Computed values

When Li3RhCd3Ge in Pmm2 is calculated with DFT (r2SCAN), the magnetic moment per atom is 0.0 μ_B/atom. When monoclinic Na₂ZrO₃ in #12 is calculated with DFT (r2SCAN), the volumetric mass density is 4.13 g/cm^3, the energy above the convex hull of competing phases is -162 meV atom⁻¹ and the cohesive energy per atom is 5.54 eV/atom. Experimentally, Na2ZrO3 (C2/c) has a density of 4 g/cm³. We ran DFT (PBE) on tetragonal LaRh₂Zn₂ in #139 and found that its volumetric mass density is 8.36 g/cm^3, its energy above the convex hull of competing phases is 21 meV atom⁻¹, its cohesive energy per atom is 4.11 eV/atom and its Fermi-level density of states is 0.37 per eV per atom. When tetragonal YRhIn₅ in #123 is calculated with DFT (r2SCAN), the B0 is 79 GPa. When orthorhombic V₃O₅F in #31 is calculated with DFT (PBE), the theoretical band gap is 0.0 eV. When orthorhombic BaIn₂Te₄ in #66 is calculated with the RPA on the volume (on PBEsol's orbitals), the RPA equilibrium volume is 37.44 Å³/atom. We ran DFT (r2SCAN) on orthorhombic Sr₂Fe₃O₆Cl in #42 and found that its formation energy is -2.2 eV/atom. When trigonal Cs₂ThCl₆ in #164 is calculated with DFT (PBE), the volumetric mass density is 3.59 g/cm^3, the energy above the convex hull of competing phases is -97 meV atom⁻¹ and the cohesive energy per atom is 4.04 eV/atom. We ran DFT (r2SCAN) on Na2CuAs in P63/mmc and found that its volumetric mass density is 3.90 g/cm^3, its energy above the convex hull of competing phases is 104 meV atom⁻¹ and its cohesive energy per atom is 2.59 eV/atom. When cubic NaTaO3 in Pm-3m is calculated with DFT (r2SCAN), the formation energy is -2.9 eV/atom. When NaTaO3 (orthorhombic perovskite, Pnma) is measured, the formation enthalpy is -1378 kJ/mol (powder, 298 K, oxide melt solution calorimetry with thermochemical cycle). We ran DFT (r2SCAN) on triclinic (C₆H₂O₂Cl₂)(Br₂) in #2 and found that its volumetric mass density is 2.15 g/cm^3, its energy above the convex hull of competing phases is 288 meV atom⁻¹ and its cohesive energy per atom is 4.55 eV/atom. We ran DFT (PBE) on orthorhombic MnNb₃O₆ in #71 and found that its maximum magnetic moment on an individual atom is 4.12 μ_B, its saturation magnetic polarisation Js is 0.00 T, its magnitude of the spin polarisation of the Fermi-level density of states is 0.0 % and its E(lowest non-FM order) − E(FM) is -17 meV per magnetic atom. We ran DFT (r2SCAN) on cubic LiFeCr₄S₈ in #216 and found that its theoretical minimum direct band gap is 0.85 eV. We ran r2SCAN+rVV10 on monoclinic Na₂HgS₂ in #12 and found that its formation energy is -0.9 eV/atom. When rhombohedral VReCl₆ in #148 is calculated with r2SCAN+U, the maximum magnetic moment on an individual atom is 2.41 μ_B, the saturation magnetic polarisation Js is 0.00 T and the E(lowest non-FM order) − E(FM) is -41 meV per magnetic atom. We ran G0W0 with spin-orbit coupling on cubic Cs₂NiF₆ in #225 and found that its theoretical band gap is 5.8 eV.